DFT results

compound & symmetry & case & functional & remark & result & measured \\
\hline
rock-salt IRb & - & - & TDDFT on the F centre (PBE0, in an embedded cluster) & - & mean F-center absorption energy (TDDFT) 1.94 eV; TDDFT transition energy of the lowest F-center sub-band 1.94 eV; splitting of the F-center band components at the TD-DFT level 0.00 eV & - \\
Ni3O8V2 & #166 & - & HSE06 & - & theoretical bandgap 4.2 eV & Ni3O8V2 (Kagome staircase, commensurate antiferromagnetic state, Cmce): band gap = 2.35 eV (single crystal, 1.6 K, optical absorption) \\
BrPS2Zn4 & #82 & - & derived from HSE06, and from the study of doping limits (r²SCAN, against HSE06's band edges) & - & energy difference between the n-type and p-type doping limits 0.54 eV & - \\
Bi8Ga14HfO36Ru & #3 & - & r²SCANh & - & magnetization M 0.0 μB/atom & - \\
Al2C & P63/mmc & (10-10) surface & r2SCAN & - & surface energy σ 1.3 J m⁻² & - \\
F15Ge2Ti2(10-11) slab & #143 & - & r²SCAN+U+rVV10 & perhaps lowered by a distortion & surface energy σ 0.2 J m⁻² & - \\
MoN8Ti7 & #215 & - & r2SCAN & - & cell volume per atom 10 Å^3/atom & - \\
GaO6SnTa & #102 & - & HSE06 & - & theoretical bandgap 4.0 eV & - \\